First-principles data

In<sub>2</sub>BiSbTe<sub>4</sub> (space group P2/m, monoclinic); DFT-r2SCAN; volume 33 Å³ per atom
HfTiNbIn (space group P4mm); DFT-HSE06; volume 20 Å³ per atom
CsErS<sub>2</sub> (space group R-3m, rhombohedral); DFT-PBEsol; volume 28 Å³ per atom
C16 Zr<sub>2</sub>Ni, +2.25% uniaxial strain along [110]; EAM (force field); volume 18 Å³ per atom [experiment: unstrained Zr2Ni (I4/mcm): volume = 18.47 Å³/atom (diffraction)]
ScMg<sub>6</sub>Y (space group P4/mmm, tetragonal); r²SCAN+SOC; volume 24 Å³ per atom
Lu2HfO5 (space group C2/c); SevenNet-l3i5 (machine-learned potential); volume 14 Å³ per atom
CrMo<sub>2</sub>Ir<sub>6</sub>Zn<sub>3</sub> (space group Cmmm, orthorhombic); DFT-HSE06; volume 14 Å³ per atom
MoB<sub>2</sub> (space group I4<sub>1</sub>/amd, tetragonal); LAK; volume 9 Å³ per atom [experiment: MoB2 (P6/mmm): volume = 8.36 Å³/atom (diffraction)]
Sc2AgGa3 (space group Pmm2), at 4 GPa; vdW-DF3-opt1; volume 17 Å³ per atom
Ga<sub>3</sub>NPAs (space group P3m1, trigonal); PET-OMat-S (machine-learned potential); volume 19 Å³ per atom
BaGeO (space group R-3m, rhombohedral); vdW-DF2; volume 29 Å³ per atom
Ga<sub>3</sub>SnCN<sub>3</sub> (space group Pm, monoclinic); DFT-PBEsol; volume 13 Å³ per atom
Zr<sub>4</sub>LiZn<sub>3</sub> (space group P4/mmm, tetragonal); PET-OMat-S (machine-learned potential); volume 19 Å³ per atom
LaCuO<sub>3</sub> (space group R-3c, rhombohedral), +1.2% uniaxial strain along [0001]; PET-OMat-S (machine-learned potential); volume 12 Å³ per atom [experiment: unstrained LaCuO3 (R-3c): volume = 11.54 Å³/atom (diffraction)]
IBr (space group P2<sub>1</sub>/c, monoclinic), at 4 GPa; rVV10; volume 31 Å³ per atom
TeO<sub>2</sub> (space group Ima2, orthorhombic); N12; volume 17 Å³ per atom [experiment: TeO2 (P41212): volume = 14.70 Å³/atom (diffraction)]
ordered Hf<sub>0.5</sub>Ti<sub>2.5</sub>In (space group Cmmm, orthorhombic); DFT-HSE06; volume 19 Å³ per atom
D019 Ti3In (space group P63/mmc); mBEEF; volume 18 Å³ per atom
Mn<sub>2</sub>Fe<sub>2</sub>PdNi (space group P2/m, monoclinic); DFT (LDA); volume 11 Å³ per atom
RbAu2PS4 (space group I222); DFT-PBEsol; volume 25 Å³ per atom
Zr<sub>2</sub>PdAuCu<sub>2</sub>In<sub>2</sub> (space group P-4m2, tetragonal); OFR2; volume 17 Å³ per atom
Mg2Pb2Se3Te (space group Cm); DFT-PBEsol; volume 26 Å³ per atom
Ca<sub>2</sub>Bi<sub>3</sub> (space group C2/m, monoclinic); DFT-PBEsol; volume 31 Å³ per atom
KZnP (space group P6<sub>3</sub>/mmc, hexagonal); PET-OMat-S (machine-learned potential); volume 25 Å³ per atom [experiment: volume = 24.48 Å³/atom (diffraction)]